Compound; Symmetry; System; Functional; Volume [Å³ per atom]; measured
ordered Hf0.5Ti0.5MoO5; #2; -; r²SCAN+D3(BJ); 14.6; -
cubic Cl3CsPb; -; -; GGA-PBEsol; 35.4; volume 35.22 Å³/atom (diffraction)
pseudocubic P4Si3; #215; -; PET-OMat-S (machine-learned potential); 18.8; -
ordered MgZr0.5Ti0.5N2; #10; -; SevenNet-0 (machine-learned potential); 11.0; -
ordered Mg0.2Cd0.4Zn0.4O; #5; -; r²SCAN; 13.5; -
BaCuSb; P63/mmc; +1% biaxial strain in the (10-10) plane; GGA-PBEsol; 28.4; -
InSb3Al4N8; R3m; -; GGA-PBEsol; 13.9; -
RhRu6Pt; P-6m2; -; PET-OMat-S (machine-learned potential); 14.0; -
PbTa8; #139; -; HSE; 18.7; -
Cd2Pb3S8Sn3; #25; -; SevenNet-l3i5 (machine-learned potential); 24.8; -
N4TaZr4; #87; +2% biaxial strain in the (001) plane; BEEF-vdW; 13.5; -
CoFe5Ni2; #139; -1% biaxial strain in the (001) plane; GGA-PBEsol; 10.8; -
Ag2MgSe4Zr; #82; +2.4% biaxial strain in the (001) plane; HSE; 28.0; -
MgPt2Sc3; #123; -; r²SCAN; 19.3; -
CoRu2PdGe4; Pm; -; GGA-PBEsol; 14.3; -
La2NiO6V; #148; at 1.5 GPa; GGA-PBEsol; 11.4; -
NZr; #189; -; MACE-MPA-0 (machine-learned potential); 13.3; NZr (Fm-3m): volume 11.99 Å³/atom (diffraction)
C5H6N2O5; #2; -; PET-OMAD-S+D3(BJ) (machine-learned potential); 9.1; volume 9.51 Å³/atom (298 K, diffraction)
brownmillerite In2O5Sr2; -; -1% uniaxial strain along [010]; HSE; 15.6; unstrained In2O5Sr2 (Ima2): volume 15.46 Å³/atom (diffraction)
Ca3HgO; #221; -; optB86b-vdW; 22.1; -
GaHgSSb; #160; -; r²SCAN50; 26.5; -
Ta2Se3; P21/m; +1% uniaxial strain along [100]; PET-OMAD-S (machine-learned potential); 19.5; -
AlCo3Mo2; #65; -; r²SCAN; 12.3; -
Pb6CdSnSe8; P2/m; -1% uniaxial strain along [100]; HSE; 28.2; -
CrIr2; I4/mmm; -; rSCAN; 13.3; -
BiVCl6; R-3; +2% uniaxial strain along [0001]; BEEF-vdW; 26.7; -
HfSnTaTe6; #156; +3% uniaxial strain along [11-20]; rev-vdW-DF2; 30.0; -
Ag2CuSnTe4; C2; -; r²SCAN; 30.9; -
C4H9NS3; #19; -; rVV10; 11.9; -
Co3Fe3Pt2; #69; -; SevenNet-l3i5 (machine-learned potential); 12.4; -
AlMo6Nb; #123; -; PET-OMat-S (machine-learned potential); 15.9; -
Al2Hf2Ni3Pd; #156; -1% uniaxial strain along [11-20]; r²SCAN; 14.8; -